Computed values

With DFT-r2SCAN, we obtain for Y11Tm5O24 (space group P1) a shear modulus of 69 GPa and a Young's modulus of elasticity of 179 GPa. With DFT-r2SCAN, we obtain for Rb3Au7 (space group Cmmm) a shear modulus of 17 GPa and a Young's modulus of elasticity of 47 GPa. With r2SCAN+rVV10, we obtain for TlSc3O (space group Pm-3m) a shear modulus of 71 GPa and a Young's modulus of elasticity of 176 GPa. With DFT-r2SCAN, we obtain for Al2GaNa4Si3O12I (space group Cc) a shear modulus of 29 GPa and a Young's modulus of elasticity of 74 GPa. Calculations on Li2Cs2SiO4 (space group P-1) with DFT-r2SCAN yield a shear modulus of 22 GPa and a Young's modulus of elasticity of 57 GPa. With r2SCAN+U, we obtain for CuHgMn2O6 (space group P-1) a shear modulus of 38 GPa and a Young's modulus of elasticity of 107 GPa. With r2SCAN+rVV10, we obtain for Mo2C (space group P-31m) a shear modulus of 157 GPa and a Young's modulus of elasticity of 405 GPa. Measurements on Mo2C (Pbcn) find a shear modulus of 139 GPa (ultrasonic pulse-echo). Measurements on Mo2C (hexagonal, P63/mmc) find a Young's modulus of 530 GPa. Calculations on Ru3Sc3Pa (space group R3m) with DFT-r2SCAN yield a shear modulus of 51 GPa and a Young's modulus of elasticity of 136 GPa. Calculations on CsVN2 (space group Fd-3m) with DFT-r2SCAN yield a shear modulus of 50 GPa and a Young's modulus of elasticity of 132 GPa. Calculations on Al2Zn10Ca (space group Fmmm) with DFT-r2SCAN yield a shear modulus of 54 GPa and a Young's modulus of elasticity of 133 GPa. Calculations on AlMoB MAB phase (space group Cmcm) with DFT-r2SCAN yield a shear modulus of 155 GPa and a Young's modulus of elasticity of 378 GPa. As measured, it has a shear modulus of 151.2 GPa (layered orthorhombic AlMoB, ceramic, 300 K, resonant ultrasound spectroscopy) and a Young's modulus of 372.9 GPa (layered orthorhombic AlMoB, ceramic, 300 K, resonant ultrasound spectroscopy). Calculations on InYBa2Te5 (space group Cmc21) with r2SCAN+rVV10 yield a shear modulus of 18 GPa and a Young's modulus of elasticity of 46 GPa.